{"compound": "Ru8CuAl7", "space_group": "I4/mmm", "method": "PET-OMat-S (machine-learned potential)", "remark": "without LO-TO splitting", "top zone-centre optical mode [cm-1]": 342}
{"compound": "rock-salt lithium chloride", "system": "+2% (001) biaxial strain", "measured": "LiCl (Fm-3m): highest zone-centre phonon = 201 cm⁻¹ (film, far-infrared transmission)", "method": "r²SCAN", "remark": "without LO-TO splitting", "top zone-centre optical mode [cm-1]": 230}
{"compound": "LuIn2AlO6", "space_group": "R3", "method": "PBEsol", "remark": "without LO-TO splitting", "top zone-centre optical mode [cm-1]": 628}
{"compound": "trigonal In3BN4", "space_group": "P3m1", "method": "SevenNet-0 (machine-learned potential)", "remark": "without LO-TO splitting", "top zone-centre optical mode [cm-1]": 1126}
{"compound": "tetragonal AlPtCoTi", "space_group": "P4mm", "method": "PBEsol", "remark": "without LO-TO splitting", "top zone-centre optical mode [cm-1]": 397}
{"compound": "Cu2InAlO5", "space_group": "P63/mmc", "method": "MACE-MPA-0 (machine-learned potential)", "remark": "without LO-TO splitting", "top zone-centre optical mode [cm-1]": 527}
{"compound": "trigonal titanium disulfide (TiS2)", "space_group": "P-3m1", "method": "PBE+D3(BJ)", "remark": "without LO-TO splitting", "top zone-centre optical mode [cm-1]": 384}
{"compound": "rhombohedral YbNaSe2", "space_group": "R-3m", "system": "uniaxial [1-100] strain of -3%, laterally clamped", "measured": "unstrained YbNaSe2 (R-3m): highest zone-centre phonon = 172.8 cm⁻¹ (single crystal, 3.3 K, Raman)", "method": "PBE", "remark": "without LO-TO splitting", "top zone-centre optical mode [cm-1]": 189}
{"compound": "tetragonal Al2InP3", "space_group": "I-4m2", "system": "lattice parameters set to InAl2As3 values", "method": "LDA", "remark": "without LO-TO splitting", "top zone-centre optical mode [cm-1]": 389}
{"compound": "rhombohedral Bi5Sb3", "space_group": "R3m", "method": "MACE-MPA-0 (machine-learned potential)", "remark": "without LO-TO splitting", "top zone-centre optical mode [cm-1]": 130}
{"compound": "Al3PAs2", "space_group": "P3m1", "system": "at 2 GPa", "method": "PBEsol", "remark": "without LO-TO splitting", "top zone-centre optical mode [cm-1]": 438}
{"compound": "rhombohedral InB3Sb4", "space_group": "R3m", "method": "PBE", "remark": "without LO-TO splitting", "top zone-centre optical mode [cm-1]": 571}
{"compound": "cubic cesium iodide", "system": "-3.6% (110) biaxial strain", "measured": "unstrained CsI (Pm-3m): highest zone-centre phonon = 63.7 cm⁻¹ (give or take 1.7)", "method": "PBEsol", "remark": "without LO-TO splitting", "top zone-centre optical mode [cm-1]": 80}
{"compound": "CuAu-ordered Ga2AsSb", "method": "PBEsol", "remark": "without LO-TO splitting", "top zone-centre optical mode [cm-1]": 243}
{"compound": "rhombohedral SnCd2GeO6", "space_group": "R3", "method": "SevenNet-l3i5 (machine-learned potential)", "remark": "without LO-TO splitting", "top zone-centre optical mode [cm-1]": 610}
{"compound": "hexagonal GaTi2", "space_group": "P6_3/mmc", "method": "LDA", "remark": "without LO-TO splitting", "top zone-centre optical mode [cm-1]": 308}